How well do first-principles methods describe CeRu2Si2 (I4/mmm)?

C12: calculated: rVV10 128 GPa; BLYP 103 GPa; rev-vdW-DF2 147 GPa; DFT-LDA 170 GPa; HSEsol 126 GPa; BEEF-vdW 130 GPa; OFR2 150 GPa; optB88-vdW 138 GPa; AM05 159 GPa; vdW-DF-cx 155 GPa | experiment: 67 GPa (tetragonal ThCr2Si2-type, 300 K, elastic constants reported in earlier work)
Band gap: calculated: DFT-LDA 0.00 eV; r2SCAN meta-GGA 0.00 eV; HSE06 hybrid DFT 0.00 eV; DFT (PBE) 0.00 eV; SCAN 0.00 eV; r2SCAN+rVV10 0.00 eV; LDA+U 0.00 eV; PBE+SOC 0.00 eV; RPBE 0.00 eV; DFT (PBEsol) 0.00 eV; PBEsol+U+SOC 0.00 eV; rSCAN 0.00 eV | experiment: 0 eV (tetragonal, a metal, no gap)